At the PBE level, perovskite calcium metastannate shows a shear modulus of 77.3 GPa and an elastic modulus (E) of 197 GPa. Experiment gives it a shear modulus of 88 GPa (powder, ultrasonic interferometry).
At the r²SCAN level, NbTiC₂ (space group R3̄m) shows a shear modulus of 210 GPa and an elastic modulus (E) of 507 GPa.
At the r²SCAN level, Cs₃As₅O₉ (space group P31m) shows a shear modulus of 9 GPa and an elastic modulus (E) of 22 GPa.
At the r²SCAN+rVV10 level, VHfF₈ (space group Cmmm) shows a shear modulus of 48 GPa and an elastic modulus (E) of 115 GPa.
At the r²SCAN+rVV10 level, lithium rhenate(VII) (space group R3̄) shows a shear modulus of 5 GPa and an elastic modulus (E) of 11 GPa.
At the r²SCAN+rVV10 level, BiAuBa₂ (space group Fm3̄m) (spin-restricted) shows a shear modulus of 17 GPa and an elastic modulus (E) of 45 GPa.
According to r²SCAN, trimanganese silicide (space group Pm3̄n) has a shear modulus of 88 GPa and an elastic modulus (E) of 194 GPa.
At the r²SCAN level, Pt₇Eu₂LaB₂ (space group R3̄m) shows a shear modulus of 66 GPa and an elastic modulus (E) of 174 GPa.